Simulation summary

compound  symmetry  system  method  remark  computed E<sub>g</sub> [eV]  measured
NbOBrI  -  sheet  hybrid DFT (HSE06)  -  2.0  -
Ba2PbSnO6  Fm-3m  at 6 GPa  rVV10  -  0.0  -
CaAl<sub>2</sub>SnO<sub>6</sub>  #148  3 GPa  PBE0@PBE  -  6.7  -
Ba<sub>3</sub>ZnP<sub>2</sub>Te  #123  -  DFT-PBEsol  -  0.2  -
Cs<sub>2</sub>PbSnCl<sub>6</sub>  #83  [110] axis strained uniaxially by -1%  HSE06@PBE  -  1.9  -
PbSi<sub>7</sub>C<sub>4</sub>  #156  -  DFT (r2SCAN)  -  0.0  -
ordered GeS<sub>0.25</sub>Se<sub>0.75</sub>  #123  -  hybrid DFT (HSE06)  doubtful: the step to a band edge, which was taken from another method's bands, may not hold here  0.0  GeS0.25Se0.75 (alloy, Pnma): band gap = 1.27 eV (nanostructure, diffuse reflectance)
CoNi<sub>2</sub>Si<sub>6</sub>  #71  -1% biaxial strain parallel to (001)  DFT-PBE  -  0.0  -
Ca<sub>2</sub>TeO<sub>5</sub>  #15  using the Pb<sub>2</sub>TeO<sub>5</sub> cell parameters  DFT-PBE  -  2.0  -
ordered Sn<sub>0.5</sub>Ge<sub>0.5</sub>  #51  under +2.25% shear between [100] and [010]  PBE+D3(BJ)  -  0.0  -
Mo5Co3Pt2  P4/mmm  -  rev-vdW-DF2  -  0.0  -
HfGeSiO<sub>6</sub>  #3  -  hybrid DFT (HSE06)  -  6.0  -